Computed values

| crystal | space group | functional | result | experiment |
|---|---|---|---|---|
| C5H6N2O5 | P-1 | HSE06+D3 | volume 9 Å³/atom | volume 9.51 Å³/atom (298 K, diffraction) |
| Hf3Sn | Pm-3m | HSE12 | density of states within about 0.2 eV of the Fermi level 0.468 states/eV per atom; mean Fermi velocity 5.063 10⁵ m/s | - |